First-principles data

Formula; Symmetry; Case; Method; Result; experiment
Ti4NiAg; P4/mmm; +2% biaxial strain in the (110) plane; DFT-PBEsol; "DOS near E_F (about ±0.2 eV) 0.739 states/eV per atom; strain-induced change in total energy 6.069 meV/atom; direction-averaged in-plane stress σ_ip (positive for tension) 3.074 GPa"; -
Pb₅Se₄Te; Immm; -; PET-OMat-S (machine-learned potential); "shear modulus (VRH average) 20.86 GPa; aggregate Young's modulus Y (VRH) 53.81 GPa; Poisson's ratio ν_H in the Hill approximation 0.290; isotropic aggregate V_P 2.987 km/s; transverse elastic wave velocity in the polycrystal 1.625 km/s; elastic Debye temperature θ_D 171.6 K"; -
MgNi₆Ga; P4/mmm; -; DFT-r2SCAN; E_form -0.16 eV per atom; -
Mg₄S₂I₃Br; Cm; at the lattice parameters of Mg₄Se₂I₃Br; r2SCAN+D3(BJ); bulk elastic modulus 18 GPa; -
YRu3Ni2; P6/mmm; -; v2-sregTM; DOS near E_F (about ±0.2 eV) 1.066 states/eV per atom; -
Hf2V3Co; R-3m; -; DFT (LDA); calculated band gap E_g 0.00 eV; -
V₂MoFe; Fm3̄m; -; DFT-r2SCAN; "lattice parameter a 5.903 angstrom; density 8.193 g/cm³; average nearest-neighbor distance 2.556 angstrom"; -
CuInSn₂O₆; R3; uniaxial [112̄0] strain of +2%; MACE-MPA-0 (machine-learned potential); volume per atom 12.9 Å^3/atom; -
Pb₄SnS₄Te; I4mm; uniaxial [100] strain of +0.5%; DFT-PBEsol; volume per atom 27.7 Å^3/atom; -
BaTa₇O₉; P4/mmm; -; PET-OMAD-S (machine-learned potential); volume per atom 12.6 Å^3/atom; -
Cs₃PoF; Pm3̄m; -; DFT (LDA); calculated band gap E_g 1.92 eV; -
CsUAgS₃; Cmcm; -; DFT-PBEsol; volume per atom 26.3 Å^3/atom; volume 27.21 Å³/atom (153 K, diffraction)
Nb₅Te₂; I4/mmm; -; optB88-vdW; DOS near E_F (about ±0.2 eV) 0.958 states/eV per atom; -
CaAgTe₂; P4/mmm; -; DFT-r2SCAN; "density 5.759 g/cm³; average nearest-neighbor distance 3.072 angstrom; lattice parameter a 4.344 angstrom; lattice constant c 6.160 angstrom; ⟨d_NN⟩ (Te site, 6-fold coordination) 3.074 angstrom"; -
Zr₄CrCN₄; I4mm; -; DFT-r2SCAN; "DOS near E_F (about ±0.2 eV) 0.263 states/eV per atom; near-E_F spin polarization 8.48 %; maximum local spin moment 3.143 μB"; -
Ti₄SnSiC₂; P6̄m2; uniaxial [112̄0] strain of +0.5%; r2SCAN+D3(BJ)-ATM; "DOS near E_F (about ±0.2 eV) 0.390 states/eV per atom; strain-induced change in total energy 0.260 meV/atom; applied uniaxial stress (σ > 0 for tension) 1.294 GPa"; -